AsClGa (space group P$\bar{3}$m1); hybrid DFT (HSE06); calculated smallest valence-to-conduction band separation at the same k-point 1.23 eV
Sn2SeS (space group Pmn21); vdW-DF3-opt2; calculated density 5.61 g/cm³
Mo$_{4}$Tc$_{4}$Zr (space group I4/mmm); DFT (r2SCAN); mean atomic volume 15.6 Å³ per atom
Pr2MgCu6 (space group C2/m); DFT (r2SCAN) (remark: 4f moments left out); magnetic moment 0.00 μB/atom
Ag$_{3}$Al$_{3}$Os$_{2}$ (space group P4/mmm); DFT (r2SCAN); magnetic moment 0.00 μB/atom
MoBe4C3 (space group R-3m); DFT (LDA); TDDFT absorption depth at 30.4 nm 14.7 nm; TDDFT absorption depth at 58.4 nm 7.8 nm; 30.4 nm reflectivity calculated with time-dependent DFT 1.25 %; 58.4 nm reflectivity calculated with time-dependent DFT 33.0 %
AuI$_{6}$K$_{2}$Sc (space group P4/mmm); r2SCAN+rVV10; calculated density 4.53 g/cm³; decomposition energy (negative if stable) 152 meV atom⁻¹; cohesive energy (E$_{coh}$) 2.97 eV atom⁻¹
AgRbSe (space group P4/nmm); DFT (r2SCAN); calculated density 5.33 g/cm³; cohesive energy (E$_{coh}$) 2.83 eV atom⁻¹
C$_{4}$CaLu (space group C2/m); r2SCAN, from the optical spectrum; intraband plasma energy ħω_p 4.41 eV
BaTl$_{4}$ (space group I4/mmm); DFT (r2SCAN); mean atomic volume 33.7 Å³ per atom; vs measured: BaTl4 (C2/m): volume = 30.98 Å³/atom (293 K, diffraction)
MoO$_{4}$Sc (space group C2/m); DFT (r2SCAN); ΔE$_{f}$ -2.81 eV atom⁻¹
ScB (scandium monoboride) (space group R$\bar{3}$m); DFT (r2SCAN); lowest plasma frequency ω$_{p}$ along any direction 3.72 eV; largest principal plasma frequency 4.14 eV; rms group velocity of electrons at the Fermi energy 4.02 10⁵ m/s; resistivity–mean free path product 12.8 10⁻¹⁶ Ω m²; ρλ figure of merit along the optimum axis 11.7 10⁻¹⁶ Ω m²; ρ × λ (worst-case axis) 16.0 10⁻¹⁶ Ω m²